Relaxed structures from a DFT study of AlP (F-43m) with Sn on 3.12% of the Al sites (7.6×10²⁰ cm⁻³); periodic array of neutral dopants, at the undoped r2SCAN lattice

They can include metastable forms, forms that only their symmetry keeps from distorting, and reference structures, such as a clean host or a free molecule. Many lattices were held, and may come from another functional.

A doped cell (31 Al, 32 P and 1 Sn atoms), relaxed in r2SCAN on the undoped crystal's lattice:
64
Lattice="10.9567 0 0 0 10.9567 0 0 0 10.9567" pbc="T T T"
Sn 0 0 0
Al 5.478 0 0
Al 8.184 2.773 0.021
Al 0 5.478 0
Al 5.478 5.478 0
Al 2.773 8.184 0.021
P 1.447 1.447 1.447
P 6.842 1.37 1.37
P 4.117 4.117 1.375
P 9.587 4.114 1.37
P 1.37 6.842 1.37
P 6.84 6.84 1.375
P 9.51 9.51 1.447
P 4.114 9.587 1.37
Al 5.48 2.743 2.743
Al 2.743 5.48 2.743
Al 8.213 5.477 2.743
Al 5.477 8.213 2.743
Al 8.184 0.021 2.773
Al 10.936 2.773 2.773
Al 0.021 8.184 2.773
Al 2.773 10.936 2.773
P 4.117 1.375 4.117
P 9.587 1.37 4.114
P 1.375 4.117 4.117
P 6.847 4.11 4.11
P 4.11 6.847 4.11
P 9.581 6.84 4.117
P 1.37 9.587 4.114
P 6.84 9.581 4.117
Al 0 0 5.478
Al 5.478 0 5.478
Al 2.743 2.743 5.48
Al 8.213 2.743 5.477
Al 0 5.478 5.478
Al 5.478 5.478 5.478
Al 2.743 8.213 5.477
Al 8.213 8.213 5.48
P 1.37 1.37 6.842
P 6.84 1.375 6.84
P 4.11 4.11 6.847
P 9.581 4.117 6.84
P 1.375 6.84 6.84
P 6.847 6.847 6.847
P 4.117 9.581 6.84
P 9.587 9.587 6.842
Al 2.773 0.021 8.184
Al 5.477 2.743 8.213
Al 0.021 2.773 8.184
Al 2.743 5.477 8.213
Al 8.213 5.48 8.213
Al 5.48 8.213 8.213
Al 10.936 8.184 8.184
Al 8.184 10.936 8.184
P 9.51 1.447 9.51
P 1.447 9.51 9.51
P 4.114 1.37 9.587
P 1.37 4.114 9.587
P 6.84 4.117 9.581
P 4.117 6.84 9.581
P 9.587 6.842 9.587
P 6.842 9.587 9.587
Al 2.773 2.773 10.936
Al 8.184 8.184 10.936
